Computed values

Mg2BiN (space group R-3m) was studied in r²SCAN, where its E_f equals -0.62 eV per atom.
Within r2SCAN with the coupling to phonons, Ta6Mo5Pt (space group Immm) is found to have an electronic specific heat coefficient γ calculated with r2SCAN of 15.74 mJ/(mol K²).
alpha-Bi2O2(SeO3) was studied in r²SCAN, where its V/N equals 16.2 Å^3/atom. As measured, it has a volume of 15.91 Å³/atom (293 K, diffraction).
Within HSE06, Al2SeS2 (space group I4_1md) is found to have a V/N of 24.7 Å^3/atom.
Within r2SCAN+rVV10, Li4CdIn3 (space group Im-3m) is found to have a V/N of 18.4 Å^3/atom.
monoclinic BaIrO3 (space group C2/m) was studied in time-dependent LDA, where its main EELS peak energy (TDDFT) equals 28.1 eV.
Within r²SCAN, NaGd2Te3 (space group C2/m) is found to have a mass per unit volume of 6.42 g/cm^3, an energy relative to the most stable decomposition products of 13 meV atom⁻¹, a cohesive energy of the solid of 4.22 eV per atom and a total DOS at the Fermi energy of 0.37 per eV per atom.
Within an optimally tuned hybrid (PBE-based), rhombohedral gallium(III) fluoride is found to have a short-range HFX fraction α_SR (tuned) of 41.7 % and a second central moment of the Wannier function used in the tuning procedure of 0.60 Å².